Computed values

| Formula | Space group | Case | Method | Average volume per atom [Å3/atom] | experiment |
|---|---|---|---|---|---|
| Rb2MgH4 | Pnma | - | DFT-r2SCAN | 20 | - |
| triclinic Cu2CoO4 | P-1 | - | r2SCANh | 10 | - |
| AlCrN2 | R-3m | - | DFT-r2SCAN | 9 | - |
| hexagonal Hf2PbB | P63/mmc | - | DFT-r2SCAN | 19 | - |
| HfTaCo2H6 | Amm2 | - | DFT-r2SCAN | 7 | - |
| tetragonal MoOCl3 | P42nm | - | r2SCAN+rVV10 | 22 | - |
| MgCl2·6H2O | C2/m | - | r2SCAN+D3 | 10 | volume = 10.11 Å³/atom (diffraction) |
| tetragonal K2YGaTe4 | I-4 | - | DFT-r2SCAN | 41 | - |
| orthorhombic U4O11 | Cmmm | - | r2SCAN+U | 15 | - |
| CaIrO4 | P2/c | - | DFT-r2SCAN | 13 | - |
| trigonal BaMgMnBi2 | P3m1 | - | DFT-r2SCAN | 33 | - |
| hexagonal BaAlGe | P-6m2 | - | r2SCAN+rVV10 | 28 | - |
| hexagonal Ca5Pb3 | P63/mcm | - | DFT-PBE | 34 | - |
| rhombohedral Pa3NbS4 | R-3m | - | DFT-r2SCAN | 20 | - |
| orthorhombic AgTiVS4 | Imma | - | DFT-r2SCAN | 19 | - |
| hexagonal BeP2O6 | P6222 | - | DFT-r2SCAN | 23 | BeP2O6 (P21/c): volume = 11.51 Å³/atom (diffraction) |
| orthorhombic AlCrVTe4 | Pmc21 | - | DFT-r2SCAN | 28 | - |
| monoclinic HgWO4 | C2/c | - | r2SCAN+rVV10 | 13 | volume = 13.47 Å³/atom (295 K, diffraction) |
| orthorhombic GeF2 | P212121 | - | r2SCAN+rVV10 | 15 | volume = 16.73 Å³/atom (diffraction) |
| FeTe2 | Pa-3 | - | DFT-r2SCAN | 25 | FeTe2 (Pnnm): volume = 21.44 Å³/atom (diffraction) |
| orthorhombic NaNbV2O8 | Pnma | - | r2SCAN+rVV10 | 14 | - |
| orthorhombic RaSrI3 | Cmc21 | - | r2SCAN+rVV10 | 43 | - |
| hexagonal LuHCl2 | P63/mmc | - | rev-vdW-DF2 | 18 | - |
| monoclinic Fe2B3O6(OH)2 | Cm | - | r2SCAN+U | 8 | - |
| EuY2Pt2 | R-3 | - | DFT-r2SCAN | 25 | - |
| tetragonal FeCoPt2 | I4/mmm | - | r2SCAN+rVV10 | 14 | - |
| rhombohedral K2RuSbO6 | R-3 | - | DFT-r2SCAN | 15 | - |
| orthorhombic CaPtAl | Pnma | no spin | DFT-r2SCAN | 20 | CaPtAl (Pnma): volume = 19.82 Å³/atom (293 K, diffraction) |
| orthorhombic FeSb | Pnma | no spin | DFT-r2SCAN | 17 | - |
| Li4SiS4 | I-42m | - | r2SCANh | 20 | - |
| CsGaF4 | P4/mmm | - | PBE0 | 17 | - |
| orthorhombic TmAu3 | Pmmn | - | DFT-r2SCAN | 19 | volume = 18.83 Å³/atom (diffraction) |